Q: What does r2SCAN with HSE06 band edges give for a F vacancy defect (Vac_F) in ordered Sr0.5Ca0.5MgF4 [I-4, No. 82] (at (x, y, z) = (0.18, 0.75, 0.83), Wyckoff 8g) (remark: From another starting structure this defect rearranged the whole cell, so a lower form exists, its energies are upper limits, and its levels may be wrong)?
A: The transition level above valence band (+1/0) is 7.61 eV, the transition level below conduction band (+1/0) is 1.54 eV, the transition level above valence band (0/-1) is 7.62 eV and the transition level below conduction band (0/-1) is 1.53 eV.

Q: What does r2SCAN give for a Ce2Pt2In(201) slab [P4/mbm, No. 127] (top layer Pt, then Ce)?
A: The surface energy is 1.0 J/m².

Task: estimate the r2SCAN result for a V4AlC2P(10-10) slab [P-6m2, No. 187] (top layer Al (out of V2Al), then 2 V (out of V2P) and 2 C and, on the other side, top layer P (out of V2P), then 2 V (out of V2Al) and 2 C).
Answer: mean surface energy 2.19 J/m² and mean tensile surface stress averaged over directions 2.5 N/m

Task: estimate the r2SCAN result for orthorhombic Cu2GeSe3 [Imm2].
Answer: volume 22 Å³ per atom
Experiment gives Cu2GeSe3 (Cc) a volume of 21.48 Å³/atom (293 K, diffraction).